{"compound": "SnO2", "space_group": "I4/m", "system": "lattice fixed to that of PbO2", "method": "PBEsol", "theoretical smallest direct gap [eV]": 1.049, "expt.": "unstrained SnO2 (rutile, P42/mnm): band gap 3.8 eV (powder, UV-vis-NIR diffuse reflectance)"}
{"compound": "Hg2Pb2STe3", "space_group": "P3m1", "method": "HSE06", "theoretical smallest direct gap [eV]": 0.593, "hole mass (harmonic mean over directions) [m_e]": 0.461}
{"compound": "GaAl2InSb3As", "space_group": "Pm", "system": "-1% (001) biaxial strain", "method": "HSE06", "theoretical smallest direct gap [eV]": 0.184, "energy relative to the unstrained cell [meV/atom]": 2.177, "mean in-plane stress, positive in tension [GPa]": -1.235}
{"compound": "1T-SnS2", "system": "under +3.6% shear between [1-100] and [11-20]", "method": "HSE06+D3", "theoretical smallest direct gap [eV]": 2.787, "hole mass (harmonic mean over directions) [m_e]": 0.554, "energy relative to the unstrained cell [meV/atom]": 4.639, "shear stress [GPa]": 1.759, "expt.": "unstrained SnS2 (CdI2 type, P-3m1): smallest direct gap 2.88 eV (single crystal, forbidden direct transitions, optical absorption)"}
{"compound": "USr2P2O10", "space_group": "C2/m", "method": "HISS", "theoretical smallest direct gap [eV]": 5.588}
{"compound": "Ag2CdSnTe4", "space_group": "I-42m", "system": "+2% uniaxial strain along [001], other dimensions held", "method": "M11", "theoretical smallest direct gap [eV]": 4.480, "median energy of the optical transitions [eV]": 8.446}
{"compound": "InAg2F5", "space_group": "Cmcm", "method": "r²SCAN+D4", "theoretical smallest direct gap [eV]": 1.610}
{"compound": "Al4GaPAs4", "space_group": "R3m", "system": "under +2.25% shear between [1-100] and [11-20]", "method": "HSE06", "theoretical smallest direct gap [eV]": 2.212}
{"compound": "HfRb4O4", "space_group": "I-42m", "method": "r²SCAN", "theoretical smallest direct gap [eV]": 2.749}
{"compound": "BaSbAsO6", "space_group": "P-31m", "method": "HSE06", "theoretical smallest direct gap [eV]": 4.670}
{"compound": "Ba2SrZr2HfO9", "space_group": "P-3m1", "method": "evGW@r²SCAN", "theoretical smallest direct gap [eV]": 5.750}
{"compound": "AlCoNbLi", "space_group": "F-43m", "system": "uniaxial strain ∥ [110]: -0.8%", "method": "LDA", "theoretical smallest direct gap [eV]": 0.934}
{"compound": "C10H6Te2", "space_group": "P-1", "system": "under 0.5 GPa", "method": "HSE06+D3", "theoretical smallest direct gap [eV]": 2.809}
{"compound": "Sc2SSe2", "space_group": "R3m", "method": "DD-RSH-CAM", "theoretical smallest direct gap [eV]": 3.215}
{"compound": "CS2", "space_group": "Cmce", "system": "at 2 GPa", "method": "DD-PBE0", "theoretical smallest direct gap [eV]": 4.331}
{"compound": "Pb2H2Cl4", "space_group": "P21/c", "method": "rev-vdW-DF2", "theoretical smallest direct gap [eV]": 1.398}
{"compound": "scheelite-type LuPO4", "method": "HSE06", "theoretical smallest direct gap [eV]": 7.873, "expt.": "LuPO4 (I41/amd): optical gap 8.6 eV (host exciton creation energy)"}
{"compound": "Al3In2PAs4", "space_group": "Imm2", "method": "GW (G0W0 from PBEsol)", "theoretical smallest direct gap [eV]": 1.760}
{"compound": "TiHfScKO6", "space_group": "F-43m", "method": "QSGW", "theoretical smallest direct gap [eV]": 3.503}
{"compound": "Sr2NaKCl6", "space_group": "R3", "system": "-0.8% (10-10) biaxial strain", "method": "LC-ωPBE", "theoretical smallest direct gap [eV]": 12.03}
{"compound": "Al2ZnSiN4", "space_group": "I-42m", "method": "DD-r²SCANH", "theoretical smallest direct gap [eV]": 5.490}
{"compound": "Ga2ZnGeO6", "space_group": "P-3m1", "method": "HSE06+D3(BJ)", "theoretical smallest direct gap [eV]": 0.910}
{"compound": "NbTaK2O6", "space_group": "Cm", "system": "uniaxial strain ∥ [001]: +2%", "method": "GW (G0W0 from r²SCAN)", "theoretical smallest direct gap [eV]": 4.188}
{"compound": "C16H12N2O8PtS4", "space_group": "P-1", "method": "HISS+SOC", "theoretical smallest direct gap [eV]": 2.413}
{"compound": "Pb3H4Br2", "space_group": "P-3m1", "method": "CAM-B3LYP", "theoretical smallest direct gap [eV]": 5.175}
{"compound": "CB4Cl6O", "space_group": "R3m", "system": "under 1 GPa", "method": "GW (G0W0 from HSE06)", "theoretical smallest direct gap [eV]": 7.066}
{"compound": "Li2SiTe3", "space_group": "Imm2", "method": "HSE06", "theoretical smallest direct gap [eV]": 0.903, "hole mass (harmonic mean over directions) [m_e]": 0.678}
{"compound": "HfZrMo4O16", "space_group": "C2", "system": "at 5 GPa", "method": "HSE06", "theoretical smallest direct gap [eV]": 4.441}
{"compound": "guanajuatite (Bi2Se3)", "method": "evGW0@r²SCAN", "theoretical smallest direct gap [eV]": 1.462, "expt.": "Bi2Se3 (quintuple-layer structure, R-3m): band gap 0.3 eV (ARPES)"}
{"compound": "MgAg2F8", "space_group": "I422", "method": "LDA", "theoretical smallest direct gap [eV]": 1.259}
{"compound": "VRb3Te4", "space_group": "I-43m", "method": "GW (G0W0 from r²SCAN)", "theoretical smallest direct gap [eV]": 2.267}
{"compound": "CsCl-type CsBr", "space_group": "Pm-3m", "system": "-2.4% biaxial strain in the (110) plane, other dimensions held", "method": "r²SCAN", "theoretical smallest direct gap [eV]": 5.323, "expt.": "unstrained CsBr (Pm-3m): band gap 7.3 eV"}